DFT results

formula & symmetry & system & theory & theoretical VBM–CBM gap [eV] & expt. \\
\hline
AlCl3 & No. 12 & - & HSE06@PBE & 6.62 & - \\
InGa2P3 & No. 8 & - & DFT-PBEsol & 1.07 & - \\
SnSb2Te4 & No. 166 & two-dimensional (2D) nanosheet, 1 layer & DFT (LDA) & 0.55 & - \\
ScYAlN3 & No. 156 & (11-20) slab, 7.9 Å film & DFT (LDA) & 0.64 & - \\
In2PAs & I-42d & - & HSE06@PBE & 0.81 & - \\
hcp Cu & - & (0001) slab, 10.6 Å film & PBE+D3(BJ) & 0.00 & bulk Cu (phase not stated): band gap 0 eV (a metal, no gap) \\
GeP & No. 12 & two-dimensional (2D) nanosheet, 3 layers & HSE06@PBE & 0.99 & bulk GeP (C2/m): band gap 0.9 eV \\
scheelite CaWO4 & - & (001) slab, 8.6 Å film & HSE06@PBE & 5.80 & - \\
TiO2(B) & C2/m & - & DFT-HSE06 & 4.38 & band gap 3.0 eV (TiO2 (B), n-type) \\
Al6AsP2Sb3 & No. 157 & - & PW91 & 0.23 & - \\
NaCrS2 & No. 164 & - & DFT (LDA) & 0.72 & - \\
ordered Sr3Al0.5Ga0.5N3 & No. 174 & - & PBE+D3(BJ) & 0.56 & - \\
CSiO4 & No. 20 & - & DFT-PBE & 6.38 & - \\
monoclinic Ga2S3 & No. 9 & (010) slab, 12.8 Å film & HSE06@PBE & 2.77 & bulk Ga2S3 (Cc): band gap 3.4 eV \\
MgAl5 & - & (010)-oriented film, about 7 Å thick ({110} on the underlying cubic axes), with Zn for the outermost Al & DFT (LDA) & 0.00 & - \\
layered hexagonal AlN & P63/mmc & (0001) surface, 14.6 Å film & HSE06@PBE & 4.32 & bulk AlN (hexagonal): band gap 6.2 eV (300 K, direct) \\
Al2InGa9N12 & No. 8 & - & rev-vdW-DF2 & 1.95 & - \\
LuYO3 & No. 156 & (11-20) slab, 3.6 Å film & HSE06@PBE & 4.29 & - \\
B4P3N & No. 215 & - & GFN1-xTB (tight binding) & 2.04 & - \\
SnSSe & C2/m & sheet, 1 layer & r2SCAN+rVV10 & 1.12 & SnSSe (alloy, P-3m1): band gap 1.59 eV (nanostructure, diffuse reflectance) \\
cubic CdF2 & - & - & DFT-PBE & 2.92 & band gap 8.0 eV (approximate value) \\
ordered MgS0.5Se0.5 & No. 160 & (11-20) slab, 6.1 Å film & DFT-r2SCAN & 3.45 & - \\
ordered HfSTe0.5Se0.5 & - & two-dimensional (2D) nanosheet & SCAN & 0.29 & - \\
Al3GaPAs2Sb & Cm & - & HSEsol & 1.40 & - \\